Simulation summary

With TPSS, we obtain for brownmillerite Sr₂In₂O₅ in Ima2, #46 ([100] axis strained uniaxially by +0.8%) a theoretical direct band gap of 1.103 eV.

Calculations on orthorhombic Ir₂NiCuAl₄ in Cmmm, #65 ([010] axis strained uniaxially by +1.2%) with PBEsol yield a lattice parameter a of 5.888 Å, a lattice constant b of 11.94 Å, a c-axis lattice parameter of 2.944 Å, a crystal density of 9.858 g/cm3, a mean nearest-neighbour distance of 2.535 Å and a minimum first-shell coordination distance d_min of Al of 2.509 Å.

When MgCl2 (P-3m1) is measured, the volume is 22.68 Å³/atom (diffraction). With r2SCAN, we obtain for tetragonal MgCl₂ in P4₂/mnm, #136 a volume of 22 Å^3/atom.

With PET-MAD-S 1.6 (machine-learned potential), we obtain for hexagonal CdHgTe₂ in P6̄m2, #187 (starting from the P6̄m2 structure) a volume of 35 Å^3/atom.

Calculations on cubic As₂Pb₂O₇ in Fd3̄m, #227 with r2SCAN yield a volume of 12 Å^3/atom.

With PET-OMAD-S+D3(BJ) (machine-learned potential), we obtain for LiCuO in I4/mmm (+1.12% shear strain between [110] and [001]) a strain energy of 0.083 meV/atom and a τ of 0.244 GPa.

With PBE, we obtain for a sheet of WMoO6 (-2% uniaxial strain in its plane, at right angles to a shortest lattice vector) an in-plane transverse strain of 0.489 %.

With rigid-ion Morse (force field), we obtain for tetragonal Ba₆SiGeO₁₀ in I4̄2m, #121 (under biaxial strain of -1% in the (110) plane) a strain energy of 1.376 meV/atom and a direction-averaged in-plane stress σip (positive for tension) of -1.297 GPa.

Calculations on antifluorite Na₂Se (+2% strain along [001], no Poisson relaxation) with PBE yield a lowest optical-branch frequency at the BZ center (negative for an imaginary mode) of 147.9 cm⁻¹ and an ε∞ (isotropic average) of 3.915.

Calculations on rhombohedral Li₂Mn₃GaO₈ in R3̄m, #166 (pressurized to 16 GPa) with PBEsol yield a density of states within about 0.4 eV of the Fermi energy of 0.200 states/eV per atom, a spin polarization P close to the Fermi level of -99.72 % and a largest local spin magnetic moment μ_spin of 2.463 Bohr magnetons.

With PBE, we obtain for hexagonal K₃Cl₂I in P6̄m2, #187 a volume of 37 Å^3/atom.

With SevenNet-l3i5+D3(BJ) (machine-learned potential), we obtain for In5P4As in R3m an enthalpy of formation of -0.2 eV atom⁻¹.

With PBEsol, we obtain for TaAg2 in I4/mmm (at 9 GPa) a density of states within about 0.2 eV of the Fermi energy of 0.630 states/eV per atom and a mean Fermi velocity ⟨vF⟩ of 6.344 10⁵ m/s.

In the lab, Al0.75Ga0.25N (alloy, wurtzite, P63mc) shows a band gap of 5.25 eV (film, 300 K, deep-UV photoluminescence). With HSE06, we obtain for cubic GaAl₃N₄ in P4̄3m, #215 a theoretical energy gap of 4.7 eV.

Calculations on hexagonal PbHgSeTe in P6₃mc, #186 with PET-OMAD-S+D3(BJ) (machine-learned potential) yield an incompressibility of 25 GPa.

With SevenNet-l3i5 (machine-learned potential), we obtain for trigonal InAl₂As₃ in P3m1, #156 ([0001] axis strained uniaxially by +2.4%) (remark: without LO-TO splitting) an ω_max(Γ) of 331 cm⁻¹.